Simulation summary

formula	space group	system	functional	theoretical band gap [eV]	measured
monoclinic Ga2S3	No. 9	under 4 GPa	GGA-PBEsol	1.90	Ga2S3 (Cc) at ambient pressure: band gap = 3.2 eV
triclinic ClIK	No. 1	-	DD-r2SCANH	4.04	-
tetragonal AuBiOSe	No. 129	same cell size and shape as AgBiOSe	rVV10	0.00	-
tetragonal Al2LuY	No. 123	-	HSE	0.00	-
ilmenite-type MgGeO3	R-3	-	r2SCAN+D3(BJ)-ATM	4.92	MgGeO3 (Pbca): optical gap = 5.68 eV (polycrystal, 295 K, diffuse reflectance)
B20 NiSi	No. 198	uniaxially strained by -1.2% along [111]	TASK	0.00	unstrained NiSi (Pnma): band gap = 0 eV (metallic, no gap)
monoclinic O2Si	No. 4	under 8 GPa	HISS	8.97	O2Si (phase not stated) at ambient pressure: band gap = 9.0 eV (indirect)
tetragonal Cu8Ru	No. 139	under 6 GPa	HSE	0.00	-
hexagonal Fe3Ge2Sn	No. 191	-	BEEF-vdW	0.00	-
tetragonal Mo5W3	No. 115	-	HISS	0.00	-
rhombohedral CaPt3SrZn	No. 160	uniaxially strained by +1.5% along [1-100]	LDA	0.00	-
orthorhombic Cu3Rh	No. 25	-	HSE	0.00	-
BaSe3	Cmcm	-	PBE0	1.75	BaSe3 (P-421m): band gap = 1.6 eV (powder, optical absorption edge)
tetragonal CsKO	No. 129	-	revPBE0	3.19	-
tetragonal Cu2V3	No. 139	-	HSEsol	0.00	-
monoclinic O7Si2SrZr	No. 5	under biaxial strain of +1% in the (001) plane	rev-vdW-DF2	4.63	-
cubic AlCo2Sc	No. 225	-	HSE03	0.00	-
rhombohedral AlH3Rb3Sb3Sc2	No. 146	-	HSE	2.26	-
rhombohedral Ge2IrSr	No. 166	same cell size and shape as SrNiGe2	r²SCAN	0.00	-
trigonal Fe2Si	No. 164	+0.75% [0001]/[11-20] shear strain	HSE	0.00	-
CaLaAlSi	Amm2	-	WC	0.00	-
tetragonal LaLuO8V2	No. 119	-	GGA-PBEsol	2.95	-
tetragonal Bi2Ca2CsRb	No. 99	-	LDA	0.83	-
cubic CoGe	-	-	HISS	0.00	band gap = 0 eV (metallic, no gap)